Q: What does DFT-r2SCAN give for Ru substituting for Cu in ilmenite-type CuVO3 (space group R-3) (1 in 8)?
A: The net spin moment of the cell is 1 μB and the largest spin moment on one atom is 0.531 μB.

Q: What does SevenNet-l3i5 (machine-learned potential) give for the bismuth sulfide Bi₂S₃ (space group R3̄c, No. 167)?
A: The volume is 28.1 Å³/atom.
As measured, Bi2S3 (Pnma) has a volume of 24.91 Å³/atom (diffraction).

Task: estimate the rVV10 result for a neutral Se vacancy (site 1 of 2) in Pt₂S₂SeTe (space group Cm, No. 8) (36-atom host supercell).
Answer: density of states within about 0.4 eV of the Fermi level 0.318 states/eV per atom

Q: What does DFT-HSE06 give for a neutral Ru vacancy in TiRuZn (space group I4mm) (27-atom cell)?
A: The calculated widest gap near the Fermi level is 0.328 eV and the calculated gap between filled and empty levels is 0.328 eV.

Task: estimate the DFT-HSE06 result for Ag substituting for Zn in CaZnO2 (space group P3121) (1 in 9).
Answer: calculated widest gap near the Fermi level 2.205 eV, calculated gap between filled and empty levels 1.462 eV, net spin moment of the cell 1 μB and largest spin moment on one atom 0.374 μB

Q: What does DFT-r2SCAN give for the (100) surface of TiV2WN2 (space group Imm2) (3.9 Å film)?
A: The density of states within about 0.2 eV of the Fermi level is 0.551 states/eV per atom.

Task: estimate the r2SCAN+D3(BJ) result for a neutral Ge vacancy in phenacite-type Zn₂GeO₄ (42-atom host supercell).
Answer: net spin moment of the cell 2 μB and largest spin moment on one atom 0.720 μB

Task: estimate the HISS result for the tungsten palladium nickel germanide WPdNi₂Ge₂ (space group P4mm, No. 99).
Answer: density of states within about 0.4 eV of the Fermi level 0.426 states/eV per atom

Task: estimate the DFT-PBEsol result for the (11-20) surface of Cr2AlC (space group R-3m) (5.6 Å film).
Answer: net moment 0.76 μB/atom

Task: estimate the rVV10 result for a 2D sheet of Nb₃TeCl₇ (space group P3̄m1, No. 164) (1 monolayer) (remark: doubtful).
Answer: ionization energy 5.56 eV

Task: estimate the r2SCAN+rVV10 result for the (111) surface of PdZn3 (space group Pm-3m) (6.6 Å film).
Answer: work function 4.81 eV

Task: estimate the DFT-HSE06 result for the (110) face of Ti-Fe compound Ti₂Fe (space group I4/mmm, No. 139) (8.3 Å thin film).
Answer: calculated band gap 0.00 eV

Q: What does DFT-PBEsol give for an As atom occupying a Se lattice site (next to 1 Mo and 2 Ti) in a sheet of titanium molybdenum selenide TiMoSe₄ (As doping level: 4.17%)?
A: The work function is 5.47 eV.

Q: What does DFT-r2SCAN give for the tantalum ruthenium germanide TaRuGe (space group P6̄m2, No. 187)?
A: The energy of formation is -0.36 eV/atom.

Q: What does PET-OMat-S (machine-learned potential) give for the Sc-Rh-Ga compound Sc₂RhGa₃ (space group P6₃/mmc, No. 194)?
A: The lowest optical phonon at the zone centre (negative if imaginary) is 66.93 cm⁻¹.

Q: What does r2SCAN+SOC give for the (110) face of Ra-Sn compound Ra₂Sn (space group Fm3̄m, No. 225) (9.0 Å thin film)?
A: The surface energy is 0.44 J/m2.

Task: estimate the LC-ωPBE result for the zirconium mercury sulfide ZrHgS₂ (space group R3̄m, No. 166).
Answer: calculated widest gap near the Fermi level 4.019 eV and calculated gap between filled and empty levels 4.019 eV

Q: What does DFT-PBEsol give for the lanthanum nickel germanide La₃Ni₂Ge₂ (space group Immm, No. 71)?
A: The density of states within about 0.2 eV of the Fermi level is 0.917 states/eV per atom, the shear modulus (Hill average) is 20.44 GPa, the Young's modulus (Hill average) is 56.03 GPa, the Poisson's ratio (Hill average) is 0.371, the longitudinal speed of sound in a polycrystal is 3.750 km/s and the transverse speed of sound in a polycrystal is 1.699 km/s.

Task: estimate the N12 result for the yttrium nickel aluminum germanide Y₂Ni₄AlGe₃ (space group P4̄m2, No. 115).
Answer: density of states within about 0.4 eV of the Fermi level 0.611 states/eV per atom

Q: What does DFT-PBEsol give for the (110) face of Ta-Ag compound Ta₃Ag₂ (space group I4/mmm, No. 139) (7.1 Å thin film)?
A: The calculated band gap is 0.00 eV.

Q: What does rVV10 give for a neutral Cl vacancy (site 2 of 2) in LaHCl₂ (space group R3m, No. 160) (28-atom supercell, elemental reference states)?
A: The defect formation energy is 4.46 eV.

Q: What does DFT-PBEsol give for the (100) face of terbium gold silicide TbAu₂Si₂ (space group I4/mmm, No. 139) (4.2 Å thin film)?
A: The mean distance to the nearest neighbour is 2.590 Å, the distance between the film's outermost nuclei is 2.251 Å and the shortest distance between two atoms is 2.489 Å.

Task: estimate the HSEsol result for Sn substituting for Si in Sc3SiC (space group Pm-3m) (1 in 7).
Answer: density of states within about 0.4 eV of the Fermi level 0.376 states/eV per atom

Q: What does PET-MAD-S 1.6 (machine-learned potential) give for Cu2GeSSe2 (space group Imm2)?
A: The lowest optical phonon at the zone centre (negative if imaginary) is 59.90 cm⁻¹.

Q: What does DFT-r2SCAN give for the chromium cobalt carbide Cr₂Co₂C (space group C2/m, No. 12)?
A: The density of states within about 0.4 eV of the Fermi level is 0.932 states/eV per atom, the spin polarisation near the Fermi level is -19.14 % and the largest spin moment on one atom is 1.825 μB.

Q: What does DFT-PBEsol give for the (010) face of silver manganese fluoride Ag₃MnF₇ (space group Cm, No. 8) (7.1 Å thin film)?
A: The largest spin moment on one atom is 2.472 μB.

Q: What does DFT-PBEsol give for Ba₂PI (space group R3̄m, No. 166)?
A: The lowest optical phonon at the zone centre (negative if imaginary) is 57.43 cm⁻¹.

Q: What does r2SCAN+D3(BJ) give for a sheet of HfZrV2S8 (space group C2/m) (2 layers)?
A: The cleavage energy is 0.37 J/m2.

Task: estimate the DFT-r2SCAN result for a neutral Sb-on-Se antisite defect (next to 3 Cu) in SnCuSbSe₃ (space group P2₁/m, No. 11) (24-atom supercell, elemental reference states).
Answer: defect formation energy 1.33 eV

Q: What does r2SCAN+D3(BJ) give for a sheet of Nb2Se3 (space group P3m1) (3 layers)?
A: The cleavage energy is 0.51 J/m2.

Q: What does r2SCAN+D4 give for a neutral S vacancy (6-fold site) in Bi3TeS2 (space group P-3m1) (48-atom cell, from the pure elements)?
A: The defect formation energy is 2.33 eV.

Q: What does PET-OMAD-S (machine-learned potential) give for CaHfV2O8 (space group I-4m2) (remark: without LO-TO splitting)?
A: The top optical phonon is 902 cm-1.